DFT results

As3 Mn4 Na4 P1 (P4mm, #99) by GGA-PBEsol → unit-cell parameter a 3.993 angstrom, length of lattice vector c 13.95 angstrom, volumetric mass density 4.236 g/cm^3, mean nearest-neighbor separation 2.629 angstrom, shortest Na nearest-neighbour distance 3.011 angstrom, distance from Na to its farthest first-shell neighbor 3.497 angstrom
ordered NiGe<sub>0.25</sub>Si<sub>0.75</sub> (Pm, #6) by GGA-PBE → shortest Ni nearest-neighbour distance 2.281 angstrom, distance from Ni to its farthest first-shell neighbor 2.813 angstrom
ordered ZrS<sub>1.5</sub>Te<sub>0.5</sub> (P3m1, #156), (0001) plane strained biaxially by +3%, remaining dimensions unchanged by PBE+D3(BJ) → calculated E<sub>gap</sub> 0.00 eV
ordered Sn<sub>0.5</sub>Ge<sub>0.5</sub>S<sub>2</sub> (P2/m, #10) by LDA (remark: doubtful) → orientationally averaged effective hole mass (harmonic average) 0.688 m_0
ordered Ga<sub>0.75</sub>Al<sub>0.25</sub>N (Pm, #6), (001) in-plane biaxial strain of -0.75% by GGA-PBE → unit-cell parameter a 5.155 angstrom, lattice constant b 3.171 angstrom, length of lattice vector c 5.557 angstrom, volumetric mass density 5.340 g/cm^3, mean nearest-neighbor separation 1.929 angstrom, shortest Al nearest-neighbour distance 1.901 angstrom
Pd1 Ru1 Si1 (P-62m, #189) by GGA-PBEsol → average volume per atom 13.7 A^3/atom
Co1 Mg6 Ni2 (P2, #3), (001) in-plane biaxial strain of +1% by GGA-PBEsol → magnetization M 0.09 μB per atom
ordered Cd<sub>0.5</sub>Zn<sub>0.5</sub>Cl<sub>2</sub>, atomically thin sheet, +3% in-plane biaxial strain by GGA-PBE → E(ε) − E(0) 8.183 meV per atom, avg. in-plane σ<sub>2D</sub> (tension > 0) 1.187 N/m
Al1 Cu2 Ni1 (Cmmm, #65), (010) in-plane biaxial strain of +1.5% by EAM (force field) (remark: doubtful: it relaxed to a cell whose proportions differ from the given one's by over 8%) → average volume per atom 12.9 A^3/atom
Al1 O3 Sc1 (Pm-3m, #221) by revPBE → K<sub>0</sub> 191 GPa [observed: Al1 O3 Sc1 (GdFeO3-type perovskite, Pnma): bulk modulus 218 GPa (isothermal, from high-pressure compression)]
LiMg2Ga (Fm-3m) by MACE-MPA-0 (machine-learned potential) → average volume per atom 18.5 A^3/atom [observed: volume 17.72 Å³/atom (diffraction)]
S2 W1 (P6<sub>3</sub>/mmc, #194), (0001) plane strained biaxially by -3%, remaining dimensions unchanged by GFN1-xTB (tight binding) → E(ε) − E(0) 24.99 meV per atom, average of the two in-plane principal stresses (tension taken as positive) -8.281 GPa
In1 Nb2 S4 Sc1 Se4, atomically thin sheet by GGA-PBEsol → mean density of states in a window of roughly ±0.2 eV centred on E<sub>F</sub> 0.187 states/eV per atom
N2 O1 Zr2 (P2<sub>1</sub>/m, #11), (001) in-plane biaxial strain of -3% by GGA-PBE (remark: without LO-TO splitting) → highest phonon wavenumber at q = 0 (without LO–TO splitting) 664 cm^-1
Co1 Mn2 Ni1 Sb2 (R3m, #160) by GGA-PBEsol → average volume per atom 16.0 A^3/atom
Zn2GeSiN4 (Pc), +2.4% uniaxial strain along [001] by GGA-PBEsol → average volume per atom 10.9 A^3/atom